{"formula": "Cs2Rh2Sn3O10 (cesium rhodium tin oxide)", "sg": "C2/m", "xc": "DFT-r2SCAN", "computed min. direct gap [eV]": 1.17}
{"formula": "LiPO3", "sg": "P4_122", "xc": "DFT-r2SCAN", "computed min. direct gap [eV]": 6.11}
{"formula": "kesterite Cu2MgSnS4", "experimental value": "Cu2MgSnS4 (I-4): band gap = 1.55 eV (film, optical absorption)", "xc": "DFT-HSE06", "computed min. direct gap [eV]": 1.51}
{"formula": "CsFeSnS3 (cesium iron tin sulfide)", "sg": "Cmcm", "xc": "r2SCAN+rVV10", "computed min. direct gap [eV]": 0.29}
{"formula": "RaCu2SnTe4 (radium copper tin telluride)", "sg": "I222", "xc": "DFT-HSE06", "computed min. direct gap [eV]": 0.74}
{"formula": "NaOH·H2O", "sg": "Pmm2", "xc": "r2SCAN+rVV10", "computed min. direct gap [eV]": 4.27}
{"formula": "NaLiSnTe2 (sodium lithium tin telluride)", "sg": "P4/nmm", "xc": "DFT-HSE06", "computed min. direct gap [eV]": 1.02}
{"formula": "LiCuThSe3 (lithium copper thorium selenide)", "sg": "Cmcm", "xc": "DFT-HSE06", "computed min. direct gap [eV]": 2.88, "theoretical density [g/cm^3]": 5.67}